DFT (r2SCAN) run on B20 FeSi (remark: the magnetic order is undecided) finished: maximum local magnetic moment = 1.50 μB, magnetic polarization J = 0.00 T, magnitude of the spin polarization at the Fermi level = 0.00 %, energy by which FM order is favored over the best competing order = -3 meV per magnetic atom; vs experimental value: FeSi (phase not stated): saturation moment per atom 0.1 μB (5 K, disordered alloy, per Fe atom, magnetisation measurements)
hybrid DFT (HSE06) run on TlOH·H2O (Cmc21, no. 36) finished: theoretical smallest direct gap = 4.09 eV
r2SCAN, at 300 K with vibrations run on Ba3(AsO4)2 (R-3m) finished: r2SCAN volume at 300 K including vibrational effects = 16.08 Å^3/atom; vs experimental value: volume 15.63 Å³/atom (diffraction)
a Pourbaix diagram (r2SCAN+rVV10, with tabulated energies of ions and oxides) run on AgMgGaSe3 (C2221), pH: 7 finished: aqueous decomposition free energy ΔG_pbx at 1.23 V and pH 7 = 2.87 eV atom⁻¹, fraction of non-O, non-H atoms dissolved or released as gas at pH 7 and 1.23 V = 83 %, volume ratio of oxygen-containing solid products to the parent phase at pH 7 and 1.23 V = 0.2
DFT (r2SCAN) run on Ba5Mn5O14 (Ama2, no. 40) finished: G = 64 GPa, Young's modulus = 161 GPa
r2SCAN+U run on Cu5O10V2 (P-1, no. 2) finished: D_calc = 4.69 g/cm^3, formation energy ΔEcp relative to the most competing phases = 23 meV atom⁻¹; vs experimental value: Cu5O10V2 (stoiberite, P21/c): density 4.96 g/cm³ (calculated from X-ray cell)
hybrid DFT (HSE06) run on P4ON6 (Pnnm) finished: theoretical smallest direct gap = 6.36 eV, D_calc = 2.60 g/cm^3, formation energy ΔEcp relative to the most competing phases = -7 meV atom⁻¹
DFT (r2SCAN) run on CrNiP (Pnma), (110) surface finished: E_vac − EF = 4.70 eV
DFT (r2SCAN) run on Ga4Ge2Mn3 (C2, no. 5) finished: G = 41 GPa, Young's modulus = 103 GPa
DFT (r2SCAN) run on Ag2GaInSe2Te2 (C2, no. 5) finished: bulk modulus = 47 GPa
DFT (r2SCAN) run on MgSnO3 (R3c) finished: bulk modulus = 176 GPa
r2SCAN+U+rVV10 run on Ba2La4CuPtO10 (Cmmm) finished: bulk modulus = 128 GPa